Calculated properties

Formula & experimental value & Theory & Mean atomic volume [Å³/atom] \\
\hline
rock-salt scandium nitride & volume 11.46 Å³/atom (diffraction) & LDA & 10.8 \\